Calculated properties

NiB32As32 (P-43m), substitutional Be on the B site (Be_{B}) by r²SCAN, against HSE06's band edges → energy of the defect's acceptor level (E_VBM = 0) 0.30 eV, deepest defect level measured from the nearest band edge 0.30 eV
Tl4HfS4 (P-1) by DFT-r2SCAN → optical dielectric constant calculated with r2SCAN 8.90
Mg6Pd5HfBr36 (P321) by DFT-r2SCAN → ρ_calc 4.40 g cm⁻³, energy above the lowest-energy combination of other phases -1 meV per atom, atomization energy per atom 2.75 eV per atom
SrY4Si3O13 (P-3), (0001) surface by DFT-r2SCAN → E_vac − E_VBM 5.35 eV
Li4UO5 (I4/m) by DFT-HSE06 → theoretical direct band gap 4.10 eV
Y4BiS2(001) surface (Cmcm) by r²SCAN+rVV10 → surface energy σ 1.17 J/m²
Zr6CuAu2(21-30) surface (P-62m) by DFT-r2SCAN → surface energy σ 1.68 J/m²
HoCo2P2 (I4/mmm) by DFT-r2SCAN (remark: 4f moments left out; the magnetic order is undecided) → maximum magnetic moment on an individual atom 0.83 μ_B, saturation magnetisation μ_0M_s 0.00 T, absolute spin polarisation at the Fermi level 0.00 %, energy change from FM to the most stable non-FM ordering -3 meV per magnetic atom
Ni2Pt4AgAu3(001) surface (C2/m), slab: large by RPBE → energy of oxygen adsorption with the revised Perdew–Burke–Ernzerhof (RPBE) functional 2.72 eV, RPBE adsorption energy of OOH 4.36 eV, RPBE ΔΔE_ads (O − OOH) -1.64 eV
MgCu2-type PrOs2 by r²SCAN+rVV10 → volume per atom 18.8 Å^3/atom; vs experimental value: volume 18.75 Å³/atom (diffraction)
Sc2WRu5B2 (P4/mbm) by DFT-r2SCAN → rigidity modulus 123 GPa, Young modulus 317 GPa
CeTi7O16 (Cm) by DFT-r2SCAN → rigidity modulus 47 GPa, Young modulus 128 GPa
celestine (SrSO4) by DFT-HSE06 → theoretical direct band gap 8.12 eV, ρ_calc 3.90 g cm⁻³, energy above the lowest-energy combination of other phases 14 meV per atom; vs experimental value: density 4 g/cm³ (celestite, specific gravity, rounded)
Hf7Ge8 (P21), (001) surface, slab: large by the study of adsorption in HSE06 (starting from r²SCAN's structures) → HSE06-calculated hydrogen adsorption energy ΔE_H -0.57 eV
CaCu2Ga2 (I4/mmm), (001) surface by DFT-r2SCAN → surface energy σ 1.04 J/m²
LiY2CuSe4(010) surface (P2_1/c) by DFT-r2SCAN → surface energy σ 0.42 J/m²
alpha-LiGaO2 (R-3m) by DFT-r2SCAN → B0 141 GPa
Cu2PdAuO4 (Pnnm) by DFT-r2SCAN → E_f -0.53 eV per atom
Co3Ga2(110) surface (P4/mmm) by BEEF-vdW, on RPBE's structures → BEEF-vdW oxygen adsorption energy E_ads -0.10 eV
Mn4Co4Rh4SnSb3 (P4/mmm) by DFT-r2SCAN → maximum magnetic moment on an individual atom 3.98 μ_B, saturation magnetisation μ_0M_s 1.16 T, absolute spin polarisation at the Fermi level 96 %, energy change from FM to the most stable non-FM ordering 51 meV per magnetic atom
Ti2Hg2O (P-3m1) by DFT-r2SCAN → rigidity modulus 49 GPa, Young modulus 128 GPa
monazite CePO4 by r²SCAN+U (remark: the magnetic order is undecided) → maximum magnetic moment on an individual atom 0.95 μ_B, saturation magnetisation μ_0M_s 0.15 T, energy change from FM to the most stable non-FM ordering 0.0 meV per magnetic atom
TbSnGe(010) surface (Cmcm) by DFT-r2SCAN (remark: on the Tb side of (010), next to Ge and Tb) → H2 dissociation barrier relative to the adsorbed molecule at the r2SCAN level 0.72 eV, DFT-r2SCAN reaction barrier for H2 dissociation starting from the free molecule and clean surface 0.56 eV, EFS(H2 dissociation, adjacent fragments, r²SCAN) 0.52 eV, energy of the H2 dissociation transition state with the r2SCAN functional 0.56 eV
SnSeS (Pnma) by r²SCAN+rVV10 → ρ_calc 5.26 g cm⁻³, energy above the lowest-energy combination of other phases 75 meV per atom, atomization energy per atom 3.49 eV per atom